DFT results

| crystal | symmetry | case | functional | result | lab value |
|---|---|---|---|---|---|
| InTe | P-6m2 | - | GW (G0W0@PBE) | computed bandgap 0.70 eV | InTe (tetragonal TlSe-type, I4/mcm): band gap = 0.4 eV (77 K, scanning tunnelling spectroscopy) |
| Ge2Si3C5 | P3m1 | +3% biaxial strain in the (0001) plane, other dimensions held | PBEsol | strain energy per atom 32.09 meV atom⁻¹; half-trace of the in-plane stress tensor (compression negative) 14.65 GPa | - |